Simulation summary

shandite Ni3Pb2S2, (0001)-plane biaxial strain: +2% by vdW-DF2 → average volume per atom 21 A^3/atom [experiment: unstrained Ni3Pb2S2 (R-3m): volume 17.51 Å³/atom (diffraction)]
tetragonal silver niobium oxide, (001)-plane biaxial strain: +1% by DFT-PBEsol → calculated E_g^dir 0.878 eV [experiment: AgNbO3 (Pbcm): optical gap 2.8 eV (roughly, at an unstated temperature, by optical absorption, on a polycrystal)]
CrN (chromium mononitride) (P-6m2, No. 187), (11-20)-plane biaxial strain: -1.2% by DFT-PBE → lattice parameter a 2.661 Å, c 2.565 Å, mass density 6.907 g/cm3, average nearest-neighbor distance 1.998 Å, shortest Cr nearest-neighbour distance 1.998 Å, maximum distance from Cr to its first-shell neighbors 2.011 Å [experiment: unstrained CrN (fcc, Fm-3m): density 6.12 g/cm³]
LiPt7 intermetallic (Fm-3m, No. 225), [110] axis strained uniaxially by -0.8% by GFN1-xTB (tight binding) → average volume per atom 16 A^3/atom [experiment: unstrained LiPt7 (Fm-3m): volume 14.41 Å³/atom (diffraction)]